Simulation summary

Zr5Sb [Cmmm, no. 65] / DFT-PBEsol / formation energy per atom: -0.30 eV/atom
TiMg8Si3O16 [Pm, no. 6] / revTPSS / energy at which optical absorption first reaches 10 per micrometre: 5.311 eV / reflectivity at 589 nm: 8.121 % / real refractive index (589 nm): 1.797 / optical extinction coefficient at a wavelength of 589 nm: 0.000 / real refractive index (193 nm): 2.256 / optical extinction coefficient at a wavelength of 193 nm: 0.458
PbH4 [C2/c, no. 15], at 2 GPa / HSE06+D3 / calculated direct band gap: 4.978 eV
strontium zinc oxide (SrZnO2) [P4/mmm, no. 123] / DFT-PBEsol / calculated band gap: 0.00 eV [measured: SrZnO2 (Pnma): band gap = 3.95 eV (nanostructure, optical absorption edge)]
CoPdSi4 [R-3m, no. 166] / rSCAN / electronic DOS in a window of about ±0.4 eV centered on the Fermi energy: 0.216 states/eV per atom
Sc2LiNaS4 [P3m1, no. 156], -4.5% biaxial strain in the (0001) plane, other dimensions held / DFT-PBEsol / orientationally averaged effective hole mass (harmonic average): 0.447 mₑ / strain energy Es: 42.06 meV atom⁻¹ / mean biaxial stress (tension positive): -8.684 GPa
PtCo6Ge4 [P3m1, no. 156], -1.5% biaxial strain in the (0001) plane / DFT-r2SCAN (remark: doubtful) / cell volume per atom: 13.0 Å^3/atom
PbFCl-type yttrium sulfide fluoride / DFT-PBEsol / cell volume per atom: 15.8 Å^3/atom [measured: YSF (P63/mmc): volume = 19.88 Å³/atom (diffraction)]
YNaRbCsCl6 [F-43m, no. 216], -2.4% biaxial strain in the (001) plane / DFT-PBEsol / conduction-band effective mass: 1.27 mₑ
Mg2Fe3In [R-3m] / MS-PBEl / electronic DOS in a window of about ±0.2 eV centered on the Fermi energy: 0.724 states/eV per atom / near-EF spin polarization: -52.96 % / largest atomic spin magnetic moment: 2.566 μB
La5V2O12 [C2/m], spins alternating (110) planes / DFT-HSE06 / magnetic moment: 0.05 μB/atom
Hg3PbTe4 [Amm2, no. 38], Imm2 order / PET-MAD-S 1.6 (machine-learned potential) / cell volume per atom: 38.2 Å^3/atom
Al3Pd2 [P6_3/mmc, no. 194] / MS0 / electronic DOS in a window of about ±0.2 eV centered on the Fermi energy: 0.401 states/eV per atom
rutile vanadium dioxide, +2.4% uniaxial strain along [110] / SCAN / electronic DOS in a window of about ±0.2 eV centered on the Fermi energy: 0.459 states/eV per atom / near-EF spin polarization: 100 % / largest atomic spin magnetic moment: 1.167 μB
TiZrHfCo6Si6 [Fmm2, no. 42] / HSE03 / cell volume per atom: 12.9 Å^3/atom
Bi2SbS4 [Imma, no. 74] / r²SCAN+SOC / electronic DOS in a window of about ±0.4 eV centered on the Fermi energy: 0.307 states/eV per atom
Sc3SbIn2F14 [Imm2, no. 44], at 20 GPa / DFT-r2SCAN (remark: doubtful) / orientationally averaged effective hole mass (harmonic average): 3.587 mₑ
SnZrS2Se2 [P-3m1, no. 164] / HSE06+D3 / ρ: 4.817 g/cm3 / mean NN distance: 2.606 Å / unit-cell edge length a: 3.724 Å / c-axis lattice parameter: 24.80 Å / avg. NN distance at the Zr site (6 neighbors): 2.622 Å
PbSr4O5 [I4/mmm, no. 139] / DFT-r2SCAN / orientationally averaged effective hole mass (harmonic average): 0.290 mₑ
Ru3FeSc2C2P2 [Cm, no. 8], +0.8% biaxial strain in the (100) plane / DFT (LDA) / electronic DOS in a window of about ±0.2 eV centered on the Fermi energy: 0.401 states/eV per atom
AlGa4P2As3 [Imm2, no. 44], -2.4% biaxial strain in the (010) plane / DFT-PBEsol / orientationally averaged effective hole mass (harmonic average): 0.178 mₑ / median optical transition energy: 4.254 eV / strain energy Es: 13.37 meV atom⁻¹ / mean biaxial stress (tension positive): -4.082 GPa
Si2CGe [Cmm2, no. 35] / AM05 / electronic DOS in a window of about ±0.4 eV centered on the Fermi energy: 0.064 states/eV per atom
TaHfBa2O6 [P4/mmm, no. 123] / DFT-r2SCAN (remark: without LO-TO splitting) / highest Γ-point phonon frequency: 731 cm⁻¹
W2Se [C2/m], on the lattice of Nb2Se / DFT-PBEsol / mean NN distance: 2.626 Å / W-site bond distance averaged over the first neighbor shell: 2.841 Å
BaSr2CdSb2O [I4mm] / DFT-r2SCAN / cell volume per atom: 30.7 Å^3/atom
CuY3Se6 [P-1, no. 2], +3% uniaxial strain along [001], other dimensions held / DFT-HSE06 (remark: doubtful) / calculated band gap: 0.20 eV
RhTeBr [C2/m, no. 12] / rev-vdW-DF2 / cell volume per atom: 24.8 Å^3/atom
UPt4Cd [F-43m] / PET-OMat-S (machine-learned potential) (remark: not the ground state) / isotropic shear modulus μ (Hill approximation): 77.79 GPa / E_Hill: 202.1 GPa / C11: 239.5 GPa / C12: 131.4 GPa / C44: 99.32 GPa / Poisson's ratio νH in the Hill approximation: 0.299
GaNi2RhSc4 [R-3m, no. 166] / MACE-MPA-0 (machine-learned potential) / bulk elastic modulus: 102 GPa
Ag3Ir2Sc3 [P-62m, no. 189] / MACE-MPA-0 (machine-learned potential) / C44: 37.10 GPa / Poisson's ratio νH in the Hill approximation: 0.323 / polycrystalline longitudinal sound velocity: 3.869 km s⁻¹ / S-wave velocity of the polycrystalline material: 1.980 km s⁻¹ / Debye temperature (elastic): 248.9 K
zinc(II) sulfide (ZnS) [P3m1, no. 156], -2.4% biaxial strain in the (11-20) plane / PET-OMAD-S (machine-learned potential) / cell volume per atom: 18.7 Å^3/atom [measured: unstrained ZnS (10-layer polytype, P63mc): volume = 19.76 Å³/atom (diffraction)]
AgZnNbO4 [I-4] / MS-B86bl / conduction-band effective mass: 0.62 mₑ